Calculated properties

At the BLYP level, willemite-II trisilicon tetranitride shows an average volume per atom of 10.1 Å³ per atom. When Si3N4 (P63/m) is measured, the volume is 10.42 Å³/atom (diffraction).
According to Tersoff (force field), Ge2Si3 (R3m) (+3% biaxial strain in the (0001) plane) has an average volume per atom of 22.0 Å³ per atom.
At the SevenNet-l3i5 (machine-learned potential) level, Li2SrNb2O7 (I4/mmm) (+0.5% [001] uniaxial strain) shows an average volume per atom of 12.4 Å³ per atom. Measurements on unstrained Li2SrNb2O7 (I4/mmm) find a volume of 11.76 Å³/atom (diffraction).
At the SevenNet-l3i5+D3(BJ) (machine-learned potential) level, ordered InP0.5As0.5 (P-4m2) shows an average volume per atom of 27.1 Å³ per atom.
At the PET-MAD-S 1.6 (machine-learned potential) level, AlN (aluminium nitride) (P63/mmc) shows an average volume per atom of 8.4 Å³ per atom. In the lab, AlN (P63mc) shows a volume of 10.43 Å³/atom (diffraction).
According to rigid-ion Morse (force field), Ba2TiSnO6 (P4/mmm) (at 16 GPa) has an average volume per atom of 12.3 Å³ per atom.
At the PET-OMat-S (machine-learned potential) level, RbCd4As3 (R-3m) (-1% biaxial strain in the (0001) plane) shows an average volume per atom of 28.1 Å³ per atom. Measurements on unstrained RbCd4As3 (R-3m) find a volume of 26.70 Å³/atom (200 K, diffraction).
At the CHGNet 0.3.0+D3(BJ) (machine-learned potential) level, BeCl2 (Fm-3m) shows an average volume per atom of 15.7 Å³ per atom. Measurements on BeCl2 (Ibam) find a volume of 22.58 Å³/atom (diffraction).
According to CHGNet 0.3.0 (machine-learned potential), ZrO2 (zirconium oxide) (Pca21) has an average volume per atom of 11.8 Å³ per atom. When ZrO2 (Pca21) is measured, the volume is 11.28 Å³/atom (diffraction).
According to DFT-PBEsol, Ba3CdF8 (Pm) has an average volume per atom of 16.5 Å³ per atom.
According to PET-OMat-S+D3(BJ) (machine-learned potential), Cd2ZnSTe2 (Imm2) has an average volume per atom of 29.1 Å³ per atom.
At the DFT (LDA) level, ZnGePAs (R3m) (+1% equibiaxial strain in (0001)) shows an average volume per atom of 21.0 Å³ per atom.
According to MACE-MPA-0 (machine-learned potential), ordered Mg0.75Zn0.25S0.5Se0.5 (I4/mmm) has an average volume per atom of 19.0 Å³ per atom.
At the DFT-PBE level, Y3Ni6Si2 (Im-3m) (-1.2% [111] uniaxial strain) shows an average volume per atom of 15.3 Å³ per atom.
According to rVV10, Nb2Si3C3Sn2 (P3m1) has an average volume per atom of 15.8 Å³ per atom.
At the PET-OMat-S (machine-learned potential) level, FeCoNi6 (R-3m) shows an average volume per atom of 11.0 Å³ per atom.
According to PET-OMAD-S (machine-learned potential), ordered Sn0.25Ge0.75O2 (Immm) has an average volume per atom of 10.1 Å³ per atom.
At the DFT-PBEsol level, LiInHf2O6 (R3) shows an average volume per atom of 12.0 Å³ per atom.
According to DFT-PBEsol, TaV4WC6 (P-6) (+0.8% equibiaxial strain in (0001)) has an average volume per atom of 9.8 Å³ per atom.
At the DFT-PBEsol level, Au5Sn (R32) (remark: doubtful: the k-mesh, or the interpolation on it, may be too coarse) shows an average volume per atom of 18.1 Å³ per atom. Experiment gives it a volume of 17.88 Å³/atom (diffraction).
At the MACE-MPA-0 (machine-learned potential) level, Sc3Al2InN6 (Pmm2) shows an average volume per atom of 10.8 Å³ per atom.
At the SCAN level, 4H-germanium carbide (P63mc) (-2% equibiaxial strain in (0001)) shows an average volume per atom of 11.5 Å³ per atom.
According to DFT-r2SCAN, Zr2TiPdSi4 (Pm) has an average volume per atom of 16.2 Å³ per atom.
According to PBEsol+D3, ordered AlAs0.25Sb0.75 (Amm2) has an average volume per atom of 27.1 Å³ per atom.
According to PET-OMAD-S (machine-learned potential), SrCu2Sb2 (P4/nmm) (+0.5% equibiaxial strain in (001)) has an average volume per atom of 21.9 Å³ per atom.
At the SevenNet-0 (machine-learned potential) level, Cd4Pd3AuPb4 (C222) shows an average volume per atom of 23.0 Å³ per atom.
At the SevenNet-0 (machine-learned potential) level, ordered Ba0.5Sr0.5ZrO3 (Pmm2) shows an average volume per atom of 15.1 Å³ per atom.
According to DFT-PBEsol, Al2NP (P3m1) has an average volume per atom of 15.0 Å³ per atom.
At the DFT-PBEsol level, La3Sc3Tl2C2 (P-4m2) (-1.5% equibiaxial strain in (001)) shows an average volume per atom of 22.2 Å³ per atom.
According to DFT-PBE, Pr3NiGa10 (Pmmm) has an average volume per atom of 20.3 Å³ per atom.
At the DFT-r2SCAN level, ordered Cd0.8Zn0.2S0.6Se0.4 (R3m) shows an average volume per atom of 25.6 Å³ per atom.
At the DFT-r2SCAN level, hexagonal close-packed metallic rhodium shows an average volume per atom of 13.8 Å³ per atom. In the lab, Rh (Fm-3m) shows a volume of 13.75 Å³/atom (diffraction).